Simulation summary

CaS3 in Pmm2; PBE+D3(BJ); mean Fermi velocity: 13.37 10⁵ m/s
orthorhombic W<sub>2</sub>MoVS<sub>8</sub> in Pmm2, orthorhombic, -2% (010) biaxial strain; GFN1-xTB (tight binding); theoretical band gap: 0.0 eV
As2Se3 in C2/m, +1% uniaxial strain along [001]; PBE+D3(BJ) (remark: doubtful: the k-points may have missed a band edge, or a crossing of bands); hole mass (harmonic mean over directions): 0.238 m_e
monoclinic W<sub>4</sub>MoC<sub>5</sub> in Cm, monoclinic; MACE-MPA-0 (machine-learned potential); lowest optical phonon at the zone centre (negative if imaginary): 117.3 cm⁻¹
tetragonal MnCoAs in P4/nmm, tetragonal; PET-OMat-S (machine-learned potential); shear modulus (Hill average): 56.46 GPa; Young's modulus (Hill average): 142.5 GPa; elastic constant C11: 156.8 GPa; elastic constant C12: 25.29 GPa; elastic constant C13: 82.98 GPa; elastic constant C33: 280.1 GPa
TiTe2, sheet; DFT-PBE; mean distance to the nearest neighbour: 2.777 Å; height between the outermost atoms: 3.497 Å; lattice constant a: 3.739 Å; lattice constant b: 6.480 Å; mean distance from the Ti site to its 8 nearest neighbours: 3.019 Å
monoclinic Ta<sub>3</sub>SbO<sub>10</sub> in Pm, monoclinic, under uniaxial strain of +0.8% in the [100] direction; MACE-MPA-0 (machine-learned potential); volume: 17 Å³ per atom
trigonal SnSSe in P3m1, trigonal; DFT-r2SCAN; theoretical band gap: 0.7 eV [lab value: SnSSe (alloy, P-3m1): band gap = 1.59 eV (nanostructure, diffuse reflectance)]
ZnTe, +1.5% (110) biaxial strain; WC; volume: 29 Å³ per atom [lab value: unstrained ZnTe (F-43m): volume = 28.22 Å³/atom (diffraction)]
beta-TeO<sub>3</sub>, -4.5% (0001) biaxial strain; GW (G₀W₀@PBE); theoretical band gap: 2.8 eV [lab value: unstrained TeO3 (VF3-type rhombohedral (phase I, beta-TeO3), R-3c): band gap = 3.25 eV (powder)]
orthorhombic SrTiO<sub>3</sub> in Amm2, orthorhombic, under uniaxial strain of +0.8% in the [100] direction; DFT-PBEsol; lattice constant a: 3.924 Å; lattice constant b: 5.502 Å; lattice constant c: 5.505 Å; density: 5.128 g/cm³; mean distance to the nearest neighbour: 2.079 Å; mean transverse strain: -0.217 % [lab value: unstrained SrTiO3 (isometric, Pm-3m): density = 5.13 g/cm³ (single crystal)]
VAl3O6 in R3, +2% biaxial strain in the (0001) plane; mBJ; largest spin moment on one atom: 1.795 μB
In4TeSe2S, sheet; DFT (LDA) (remark: doubtful); electron affinity: 4.5 eV
rhombohedral LiY<sub>3</sub>Pd<sub>2</sub>Mg<sub>2</sub> in R-3m, rhombohedral, constrained to the LiY<sub>3</sub>Pd<sub>2</sub>Hg<sub>2</sub> lattice; DFT-PBE; mean distance to the nearest neighbour: 2.930 Å; mean distance from the Mg site to its 6 nearest neighbours: 2.847 Å
monoclinic FeZnAsCl in Cm, monoclinic; PBE+D3(BJ); largest spin moment on one atom: 3.144 μB
monoclinic NiCu<sub>5</sub> in C2/m, monoclinic, +1% (001) biaxial strain; WC; density of states within about 0.2 eV of the Fermi level: 0.425 states/eV per atom
double perovskite Cs<sub>2</sub>NaYF<sub>6</sub>; DFT-r2SCAN; mean electron mass: 0.46 electron masses
orthorhombic Ta<sub>2</sub>O<sub>5</sub> in Cmmm, orthorhombic; DFT-r2SCAN; theoretical band gap: 2.6 eV [lab value: Ta2O5 (phase not stated): band gap = 4.0 eV (approximate)]
TiSi in Cmmm, at 7.5 GPa; DFT-PBEsol (remark: without LO-TO splitting); top optical phonon: 394 cm⁻¹
monoclinic InAlB<sub>2</sub>N<sub>4</sub> in Pm, monoclinic, +3% (010) biaxial strain; DFT-r2SCAN; energy relative to the unstrained cell: 24.83 meV/atom; mean in-plane stress, positive in tension: 12.51 GPa
NbSi4C3Ge2 in P3m1; DFT-PBEsol; density of states within about 0.2 eV of the Fermi level: 0.389 states/eV per atom
wurtzite MnN, -1% (0001) biaxial strain; DFT-r2SCAN; net moment: 1.1 μB per atom
orthorhombic GaAlAsSb in Pmm2, orthorhombic; r2SCAN+D3(BJ); bulk modulus: 66 GPa
orthorhombic Sn<sub>2</sub>Si<sub>5</sub>Ge<sub>7</sub> in Imm2, orthorhombic, Imm2 ordering, 43% unlike pairs; DFT (LDA) (remark: doubtful: it includes the strain energy of another functional's geometry); energy relative to the Imm2 order with 29% unlike pairs: 0.394 meV/atom
trigonal Li<sub>2</sub>Sr<sub>2</sub>Mg<sub>2</sub>O<sub>5</sub> in P-3m1, trigonal; PET-MAD-S 1.6 (machine-learned potential); volume: 12 Å³ per atom
trigonal MgCdZn<sub>2</sub>O<sub>4</sub> in P3m1, trigonal, +2.25% (0001) biaxial strain; DFT-r2SCAN; theoretical smallest direct gap: 0.442 eV
Hf2SrBaO6 in P4/mmm, no. 123, biaxially strained by -1% in the (001) plane; DFT-PBE; strain normal to the (001) plane: 0.489 %
orthorhombic KScSn<sub>2</sub>O<sub>6</sub> in Pmm2, orthorhombic, -0.75% (010) biaxial strain; DFT-PBE; energy relative to the unstrained cell: 1.143 meV/atom; mean in-plane stress, positive in tension: -1.481 GPa
tetragonal Na<sub>2</sub>CdF<sub>2</sub>Cl<sub>2</sub> in P4/mmm, tetragonal; rev-vdW-DF2; volume: 24 Å³ per atom
trigonal Cu<sub>2</sub>ScAlO<sub>4</sub> in P-3m1, trigonal; vdW-DF-C09 (remark: doubtful: it includes the strain energy of another functional's geometry); energy of formation: -2.3 eV per atom
monoclinic KInP<sub>2</sub>S<sub>7</sub> in C2, monoclinic, +1.5% (010) biaxial strain; DFT-r2SCAN; lattice constant a: 8.924 Å; lattice constant b: 10.00 Å; lattice constant c: 6.526 Å; density: 2.541 g/cm³; mean distance to the nearest neighbour: 2.209 Å; shortest distance from P to its first shell of neighbours: 2.009 Å [lab value: KInP2S7 (C2): a = 8.751, b = 9.969, c = 6.315 Å (X-ray diffraction on a twinned crystal, on the paper's own axes); unstrained KInP2S7 (phase not stated): density = 2.686 g/cm³ (single crystal, calculated from X-ray cell)]
tetragonal VO in I4/mmm, tetragonal; PBE+U; net moment: 0.0 μB per atom